Computed values

Within DFT-PBEsol, KGaPbS4 [I-4, #82] is found to have a Debye temperature from elastic constants of 163.7 K.

AuInGeSe2S2 [C2] (+0.8% uniaxial strain along [100]) was studied in PBEsol0, where its calculated energy band gap equals 2.3 eV.

Mo4SSe3Te4 [Cm, #8] was studied in revTPSS, where its me* equals 0.62 m_0.

Within DFT-PBEsol, Mg3Zn2Se2Te3 [Imm2, #44] is found to have a formation energy of -0.7 eV/atom.

Within mBEEF, rock-salt magnesium telluride (uniaxial [001] strain of +1%, laterally clamped) is found to have an absorption edge at α = 10 μm⁻¹ of 2.946 eV, a reflectance (589 nm) of 26.02 %, a real refractive index (589 nm) of 3.083, an optical constant k at λ = 589 nm of 0.000, a real refractive index (193 nm) of 1.711 and an optical constant k at λ = 193 nm of 2.760.

Within PET-MAD-S 1.6 (machine-learned potential), Ti5Zn2Al [I4/mmm, #139] is found to have a VRH shear modulus G of 54.35 GPa, a modulus of elasticity (Hill average) of 139.4 GPa, a C11 of 160.6 GPa, a C12 of 71.68 GPa, a C13 of 88.69 GPa and a C33 of 140.8 GPa.

Y6Co4AgAu [I4/mmm] was studied in DFT-HSE06 (remark: doubtful), where its formation energy equals -0.5 eV/atom.

C20H18 [C2, #5] ((001) biaxial strain, ε = +3.6%) was studied in r2SCAN+rVV10, where its directional harmonic mean hole mass ⟨1/mh*⟩⁻¹ equals 3.099 m_0, its E_strain equals 0.479 meV atom⁻¹ and its avg. in-plane stress (+ = tension) equals 0.244 GPa.

Ir6Ge2Si [P-62m, #189] was studied in DFT-r2SCAN, where its softest optical mode frequency at q = 0 (negative if unstable) equals 29.72 cm⁻¹.

beta-Li3N [P63/mmc] (+4.5% shear strain between [11-20] and [1-100]) was studied in GLLB-SC, where its calculated energy band gap equals 3.4 eV. Experiment gives unstrained Li3N (P6/mmm) a band gap of 2.2 eV (300 K).

Within DFT-PBEsol, Zr4NO [Cmmm, #65] is found to have a calculated energy band gap of 0.0 eV.

LaCoO3 [P4/mbm] was studied in r2SCAN+rVV10 (remark: doubtful: the run may have ended in a false, metastable or unconverged electronic or spin state), where its calculated energy band gap equals 0.0 eV. Experimentally, LaCoO3 (rhombohedral distorted perovskite, R-3c) has a band gap of 0.6 eV.